Simulation summary

Crystal	Space group	System	measured	Theory	Remark	Atomic volume [A^3/atom]
rhombohedral YGdO2	R3m, rhombohedral	-	-	MACE-MPA-0 (machine-learned potential)	-	19.2
monoclinic Fe2AgF7	C2/c, monoclinic	-	-	PBE+U	-	14.1
monoclinic ordered Hf0.25Ti0.75O2	Cm, monoclinic	-1% (100) biaxial strain	-	DFT-PBEsol	-	12.4
monoclinic Pd4HfCaP4	C2/m, monoclinic	-1% [010] uniaxial strain	-	DFT-PBE	-	16.9
hexagonal TaC	P6_3/mmc, hexagonal	NiAs-type before relaxation	TaC (Fm-3m): volume = 11.04 Å³/atom (diffraction)	MACE-MPA-0 (machine-learned potential)	-	11.6
monoclinic Si4C	Cm, monoclinic	-0.5% (0001) biaxial strain	-	Tersoff (force field)	-	15.6
tetragonal HfSi2C3	I-4m2, tetragonal	-	-	PET-OMat-S (machine-learned potential)	-	12.3
GaAlO3	Pmn21	-0.5% biaxial strain in the (001) plane	-	MACE-MPA-0 (machine-learned potential)	-	14.8
tetragonal InAgTe2	P-4m2, tetragonal	-	InAgTe2 (I-42d): volume = 33.02 Å³/atom (diffraction)	r2SCAN+D4	-	33.6
trigonal Ga2InScO6	P3m1, trigonal	under an applied pressure of 4 GPa	-	DFT-PBE	-	11.8
InGaSSe	Pm	+0.75% uniaxial strain along [100]	-	PBE+D3(BJ)	-	25.4
orthorhombic Ga4Na9	Cmcm, orthorhombic	-4.5% (001) biaxial strain	-	DFT (r2SCAN)	-	24.0
Eu2MgO3	Immm	-	-	DFT-PBEsol	-	13.6
hexagonal close-packed Y	-	-0.75% [11-20] uniaxial strain	unstrained Y (P63/mmc): volume = 33.01 Å³/atom (diffraction)	DFT (r2SCAN)	-	33.4
half-Heusler TiCoSb	F-43m	+2.4% uniaxial strain along [110]	-	LAK	-	17.5
orthorhombic ZrLi4S3O	Cmc2_1, orthorhombic	-0.8% [100] uniaxial strain	-	DFT-PBE	-	17.7
NaGaSi2O6	C2/c	+1.5% uniaxial strain along [010]	unstrained NaGaSi2O6 (C2/c): volume = 10.40 Å³/atom (110 K, diffraction)	PET-OMat-S+D3(BJ) (machine-learned potential)	-	10.7
orthorhombic SbB2N3	Cmc2_1, orthorhombic	-	-	DFT-PBEsol	-	9.4
face-centered cubic Ti	-	-	Ti (P63/mmc): volume = 17.66 Å³/atom (diffraction)	DFT (r2SCAN)	-	17.4
orthorhombic CuVLaGe	Pnma, orthorhombic	-	-	DFT-PBE	-	20.5
tetragonal LiOH	P4/nmm, tetragonal	-0.75% [100] uniaxial strain	unstrained LiOH (P4/nmm): volume = 9.08 Å³/atom (diffraction)	PBE+D3	-	8.4
stannite-type SnCdCu2Te4	-	-	-	PBE+D3(BJ)	-	30.2
rhombohedral Ga2CS	R3m, rhombohedral	+1% [0001] uniaxial strain	-	DFT-PBEsol	-	16.4
orthorhombic Ti2PbCaO5S	Amm2, orthorhombic	-	-	SevenNet-l3i5 (machine-learned potential)	-	15.2
tetragonal ordered Ge0.9Si0.1	I-4m2, tetragonal	+1.2% (001) biaxial strain	-	DFT-PBEsol	-	22.8
hexagonal Sn3Mg	P6_3/mmc, hexagonal	-	-	DFT-PBE	-	26.2
orthorhombic BiSbO4	Cmmm, orthorhombic	+1.6% [001] uniaxial strain	unstrained BiSbO4 (C2/c): volume = 12.86 Å³/atom (293 K, diffraction)	DFT-PBE	-	14.8
hexagonal Ga2CuInO4	P-6m2, hexagonal	-1.6% (10-10) biaxial strain	-	DFT-PBE	-	12.2
AuAlSSe	R3m	-	-	PBE+D3(BJ)	doubtful	23.2
trigonal InCuNi	P3m1, trigonal	-	-	DFT-PBE	-	14.8
tetragonal LaAsO4	I4_1/amd, tetragonal	under an applied pressure of 12 GPa	-	DFT (LDA)	-	13.4
orthorhombic HfSi	Cmmm, orthorhombic	-	HfSi (Pnma): volume = 16.97 Å³/atom (diffraction)	DFT-PBEsol	-	17.0